Computed values

As measured, CsSbSe2 (P21/c) has a volume of 35.65 Å³/atom (diffraction). With r2SCAN+rVV10, we obtain for CsSbSe2 (P21/c) a volume of 37.6 Å³/atom.

Calculations on LaBiO2Se (I4mm) with r2SCAN+rVV10 yield a volume of 19.2 Å³/atom.

With r2SCAN meta-GGA, we obtain for MoO2F2 (Cc) a volume of 15.3 Å³/atom.

Experiment gives SbSeI (Pnma) a volume of 31.15 Å³/atom (diffraction). With r2SCAN+rVV10, we obtain for SbSeI (P3m1) a volume of 32.8 Å³/atom.

With HSE06 hybrid DFT, we obtain for Li2CuGaSb2 (P-4m2) a volume of 19.9 Å³/atom.

With r2SCAN+rVV10, we obtain for Rb2CuRhF6 (Fm-3m) a volume of 14.1 Å³/atom.

With r2SCAN meta-GGA, we obtain for Dy2Pt4Ga3 (R-3m) a volume of 18.1 Å³/atom.

In the lab, HoB2 (P6/mmm) shows a volume of 11.85 Å³/atom (diffraction). Calculations on HoB2 (P6/mmm) with r2SCAN meta-GGA yield a volume of 11.9 Å³/atom.